crystal	space group	case	method	volume per atom [Å^3/atom]	experimental value
monoclinic ordered SnS1.5Se0.5	Cm	+0.75% equibiaxial strain in (100)	PBE+D3	24.4	-
monoclinic ZnAl6SnN8	Pm	uniaxially strained by -4.5% along [010]	SevenNet-l3i5 (machine-learned potential)	11.1	-
tetragonal LaB2C2	P4/mbm	-1% equibiaxial strain in (001)	DFT-PBE	11.4	unstrained LaB2C2 (P4/mbm): volume = 11.55 Å³/atom (diffraction)
monoclinic Si3CO8	C2	-	DFT-PBEsol	11.7	-